Computed values

HSE06+D3 predicts that AgBe2AlTe4 [I-42m] has a theoretical least direct gap of 2.60 eV, a density of 5.50 g/cm³ and an energy above competing phases of 47 meV/atom.
r²SCAN+U+rVV10 predicts that Y3VO6 [R-3] has a theoretical least direct gap of 1.67 eV and a theoretical band gap with spin-orbit coupling of 1.55 eV.
HSE06 predicts that CaCu2O4 [I41/a] has a theoretical least direct gap of 2.33 eV, a density of 5.01 g/cm³ and an energy above competing phases of 29 meV/atom.
HSE06+D3 gives Li2ZnGeTe4 [I-4] a theoretical least direct gap of 2.17 eV, a density of 4.94 g/cm³ and an energy above competing phases of 24 meV/atom.
HSE06 gives ordered Mg0.25Zn0.75O [Pmn21] a theoretical least direct gap of 3.19 eV, a density of 4.96 g/cm³ and an energy above competing phases of 18 meV/atom. In the lab, Mg0.25Zn0.75O (alloy, wurtzite, P63mc) shows a band gap of 3.8 eV (film, 300 K, optical absorption).
HSE06 predicts that Cu2HgGeSe3S [Cm] has a theoretical least direct gap of 0.68 eV, a density of 6.15 g/cm³ and an energy above competing phases of 6 meV/atom.
HSE06 predicts that CsPbPS4 [Pnma] has a theoretical least direct gap of 3.27 eV.
HSE06 gives Ga2AlN3 [Cmc21] a theoretical least direct gap of 4.00 eV. When Ga2AlN3 (alloy, P63mc) is measured, the band gap is 4.09 eV (film, photoluminescence peak).
HSE06 predicts that MgCd2Se3 [Cmc21] has a theoretical least direct gap of 2.28 eV.
HSE06 predicts that Sr3Ga3TaSi2O14 [P321] has a theoretical least direct gap of 5.90 eV, a density of 5.08 g/cm³ and an energy above competing phases of -14 meV/atom. Experiment gives it a density of 5.12 g/cm³ (langasite type, single crystal, 298 K).
HSE06 gives Hg2ZnSe3 [Cc] a theoretical least direct gap of 0.53 eV, a theoretical band gap with spin-orbit coupling of 0.41 eV, a density of 7.17 g/cm³ and an energy above competing phases of 9 meV/atom.
HSE06 gives K2As2P [Fmmm] a theoretical least direct gap of 1.00 eV and a theoretical band gap with spin-orbit coupling of 0.98 eV.